Computed values

Task: estimate the HSE06 result for Na₃AlAsP (C2/m).
Answer: calculated E_gap 1.91 eV

Q: What does LAK give for Hf2GeN (P63/mmc) (-2.4% biaxial strain in the (0001) plane)?
A: The calculated E_gap is 0.00 eV.

Q: What does PBEsol give for Zr2RuRh (Fm-3m)?
A: The near-Fermi-level density of states (DOS, window half-width ≈ 0.2 eV) is 0.756 states/eV per atom, the mean Fermi speed is 3.913 10⁵ m/s, the G_VRH is 43.69 GPa, the E_Hill is 121.7 GPa, the elastic tensor component C11 is 227.2 GPa and the elastic tensor component C12 is 169.8 GPa.

Q: What does PBEsol give for Cu₂InAlSe₄ (I4̄)?
A: The lowest optical phonon frequency at Γ (imaginary shown as negative) is 57.92 cm^-1.

Q: What does r2SCAN give for PtNO2F6 (Cmmm) (at 2 GPa)?
A: The magnetization M is 0.10 μB per atom.

Q: What does r2SCAN give for V₃Zn₆Al₂Ga (C2/m) (-2.25% equibiaxial strain in (001))?
A: The near-Fermi-level density of states (DOS, window half-width ≈ 0.4 eV) is 0.315 states/eV per atom, the strain energy is 13.70 meV per atom and the average in-plane stress (tensile positive) is -7.535 GPa.

Q: What does HSE06 give for Sr₄CaTe₅ (I4/mmm) (remark: without LO-TO splitting)?
A: The maximum zone-center phonon frequency (no LO-TO splitting) is 172 cm^-1.

Task: estimate the r2SCAN result for Na₂Fe₂OS₂ (I4/mmm).
Answer: ΔEf -1.10 eV atom⁻¹

Q: What does PET-OMat-S (machine-learned potential) give for Re₃Si₄ (I4/mmm)?
A: The bulk modulus B is 245 GPa.

Task: estimate the LDA result for Be₄Se₃O (P4̄3m) (under uniaxial strain of -2% in the [110] direction).
Answer: strain energy 3.156 meV per atom and uniaxial stress (+ tensile, − compressive) -3.813 GPa

Q: What does HSE06 give for AlPd₃ (Pm3̄m)?
A: The volume is 14.5 Å3/atom.

Task: estimate the r2SCAN result for AuAlSe₂ (I4̄2d).
Answer: average electron effective mass 0.09 m0

Q: What does r2SCAN-L give for TiPt₅P (P4/mmm)?
A: The ΔEf is -0.64 eV atom⁻¹.

Q: What does PBEsol give for La₂Ag₃Cu (Cm)?
A: The longitudinal wave speed cL in a polycrystal is 3.332 km/s, the shear sound speed (polycrystalline) is 1.406 km/s and the elastic-constant Debye temperature TD is 168.2 K.

Q: What does r2SCAN give for Cu₂ScAlS₄ (I4̄2m) (remark: doubtful)?
A: The harmonic mean of the directional hole effective masses is 1.444 m0.

Task: estimate the B3LYP result for GaAl₂P₃ (Imm2) (under uniaxial strain of +2% in the [100] direction).
Answer: calculated min. direct gap 3.299 eV

Q: What does PBEsol give for MoPd₃ (Pmmn)?
A: The elastic-constant Debye temperature TD is 376.5 K.

Q: What does PBEsol+DMFT give for TiClI₃ (P6₃mc)?
A: The maximum long-time d-shell magnetic moment in the paramagnetic phase is 0.000 μ_B and the largest equal-time local magnetic moment of any d shell is 1.432 μ_B.

Task: estimate the HSE06 result for Mg₂SnSiN₄ (I4̄2m).
Answer: calculated min. direct gap 3.204 eV

Q: What does RS-DDH give for Sr2AuO2Br (R-3m)?
A: The calculated E_gap is 4.72 eV.

Q: What does HSE06 give for Sr₂ScTaO₆ (P4/mmm) (same cell size and shape as Ba₂ScTaO₆) (remark: without LO-TO splitting)?
A: The maximum zone-center phonon frequency (no LO-TO splitting) is 807 cm^-1.

Q: What does r2SCAN give for Cr₂In (I4/mmm)?
A: The volume is 14.4 Å3/atom.

Task: estimate the SevenNet-l3i5 (machine-learned potential) result for AlLuO3 (P-6m2).
Answer: ΔEf -2.99 eV atom⁻¹

Experimentally, unstrained Sb2Se2Te (R3m) has a volume of 28.79 Å³/atom (diffraction).
Task: estimate the optB86b-vdW result for Sb₂Se₂Te (R3m) (under uniaxial strain of -1% in the [0001] direction).
Answer: volume 28.6 Å3/atom

Q: What does HSE06 give for Mg₅ZnO₆ (P3̄m1) (at 10 gigapascals)?
A: The calculated min. direct gap is 5.801 eV.

Q: What does SCAN+rVV10 give for MoAu5 (Cmmm) (remark: not the ground state; doubtful: it includes the strain energy of another functional's geometry)?
A: The ΔEf is 0.21 eV atom⁻¹.

Q: What does WC give for Mg₂Cd₃Te₅ (I4̄m2) (under uniaxial strain of +1.6% in the [100] direction)?
A: The volume is 33.8 Å3/atom.

Q: What does MACE-MPA-0 (machine-learned potential) give for Sn₃InO (Pm3̄m)?
A: The ω_max(Γ) of the simulation cell is 307.8 cm^-1.

Q: What does HSE06+D3(BJ) give for AgC2SeSO6F6 (P1)?
A: The ΔEf is -1.10 eV atom⁻¹.

Measurements on MgZnO2 (alloy, P63mc) find a band gap of 4.5 eV (film).
Task: estimate the DSH result for MgZnO2 (Cmmm) (at 1.5 GPa).
Answer: calculated E_gap 5.31 eV

Q: What does r2SCAN0 give for KLiCdSe2 (I-4m2) (on the lattice of KLiMgSe2)?
A: The calculated min. direct gap is 3.322 eV.

Task: estimate the r2SCAN result for Mn₇S₃Te₄ (Imm2) (same cell size and shape as Zn₇S₃Te₄).
Answer: magnetization M 2.49 μB per atom